Calculated properties

compound & space group & theory & remark & result & measured \\
\hline
trigonal Cu₄Ge₂HI₄Br & P3̄m1, trigonal & HSE06+D3 & - & computed least direct gap 0.21 eV; computed band gap with spin-orbit coupling 0.00 eV; density 5.56 g/cm³; energy above competing phases 33 meV/atom & - \\
trigonal copper scandium telluride (CuScTe₂) & P3m1, trigonal & hybrid DFT (HSE06) & - & computed least direct gap 1.48 eV & - \\
Ba3Sc2F12 & P4/mbm & hybrid DFT (HSE06) & - & computed least direct gap 8.61 eV; computed band gap with spin-orbit coupling 8.60 eV & - \\
HfTiSnO6 & P21/c & hybrid DFT (HSE06) & - & computed least direct gap 4.55 eV & - \\
cubic beryllium chromium sulfide (BeCr₂S₄) & Fd3̄m, cubic & hybrid DFT (HSE06) & - & computed least direct gap 2.31 eV & - \\
orthorhombic titanium oxide (TiO₂) & Pbcn, orthorhombic & DFT (r2SCAN) & - & computed least direct gap 2.71 eV & TiO2 (anatase, I41/amd): smallest direct gap = 3.98 eV (experiment quoted from earlier work) \\
SiS2F12 & R-3 & HSE06+D3 & - & computed least direct gap 7.55 eV; density 2.38 g/cm³; energy above competing phases 42 meV/atom & - \\
rhombohedral lutetium gallium oxide (LuGaO₃) & R3̄, rhombohedral & hybrid DFT (HSE06) & - & computed least direct gap 5.78 eV; computed band gap with spin-orbit coupling 5.61 eV & - \\
rhombohedral yttrium bismuth oxide (Y₃BiO₆) & R3̄, rhombohedral & hybrid DFT (HSE06) & - & computed least direct gap 3.86 eV; computed band gap with spin-orbit coupling 3.41 eV; density 6.15 g/cm³; energy above competing phases 94 meV/atom & - \\
orthorhombic barium bismuth copper selenide (BaBiCuSe₃) & Pnma, orthorhombic & hybrid DFT (HSE06) & - & computed least direct gap 1.48 eV; computed band gap with spin-orbit coupling 0.92 eV & - \\
monoclinic Zn₄Sn₂SeS₃Cl₈ & Pm, monoclinic & hybrid DFT (HSE06) & - & computed least direct gap 2.07 eV; computed band gap with spin-orbit coupling 1.87 eV & - \\
Na5Pr4Ge4O16F & I-4 & hybrid DFT (HSE06) & 4f levels left out & computed least direct gap 5.57 eV & - \\
GeBr4 & P21/c & hybrid DFT (HSE06) & - & computed least direct gap 4.25 eV; computed band gap with spin-orbit coupling 4.09 eV & - \\
orthorhombic rubidium rhenium oxide (Rb₃ReO₅) & P2₁2₁2₁, orthorhombic & r2SCAN0 & - & computed least direct gap 5.55 eV; density 4.38 g/cm³ & - \\
orthorhombic rubidium copper tantalum telluride (Rb₂CuTaTe₄) & Fddd, orthorhombic & r2SCAN+rVV10 & - & computed least direct gap 1.44 eV & - \\
tetragonal GaAsSe₄ & I4̄, tetragonal & hybrid DFT (HSE06) & - & computed least direct gap 2.18 eV & - \\
tetragonal indium oxide (InO) & I4/mmm, tetragonal & DFT (r2SCAN) & - & computed least direct gap 1.07 eV & - \\
trigonal molybdenum selenide (MoSe₂) & P31m, trigonal & hybrid DFT (HSE06) & - & computed least direct gap 0.90 eV; computed band gap with spin-orbit coupling 0.47 eV & MoSe2 (2H, P63/mmc): band gap = 1.14 eV (single crystal, 300 K, photoluminescence); MoSe2 (P63/mmc): smallest direct gap = 1.47 eV (single crystal, optical absorption) \\
ilmenite-type ZnSnO₃ & - & DFT (r2SCAN) & - & computed least direct gap 2.27 eV & band gap = 3.7 eV (powder, optical absorption) \\
rhombohedral sodium barium tin oxide (Na₆BaSn₂O₆) & R3̄, rhombohedral & DFT (r2SCAN) & - & computed least direct gap 2.34 eV & - \\
TiSi2N4 & P-3m1 & hybrid DFT (HSE06) & - & computed least direct gap 2.81 eV; density 3.49 g/cm³ & - \\
CuScSe2 & P3m1 & HSEsol & - & computed least direct gap 2.24 eV; density 5.40 g/cm³; energy above competing phases 12 meV/atom & CuScSe2 (trigonal, P-3): density = 5.39 g/cm³ (X-ray) \\
MgWN2 & P63/mmc & hybrid DFT (HSE06) & - & computed least direct gap 2.40 eV & - \\
Y2HfO5 & Cmcm & hybrid DFT (HSE06) & - & computed least direct gap 5.94 eV & - \\